Calculated properties

r2SCAN run on NbRuPtZn (#119) finished: Fermi-level DOS including spin-orbit effects = 0.35 per eV per atom, cohesive energy including spin-orbit coupling = 5.27 eV per atom
r2SCAN run on Ti₃CrB₄ (#47) finished: net magnetization = 0.18 T, P(EF) = -47 %
r2SCAN run on AgNb₂F₁₁ (#72) finished: atomic volume = 15.2 A^3/atom
r2SCAN+rVV10 run on C₁₆H₁₈N₄O₄ (#2) finished: atomic volume = 8.8 A^3/atom [expt.: volume = 9.36 Å³/atom (120 K, diffraction)]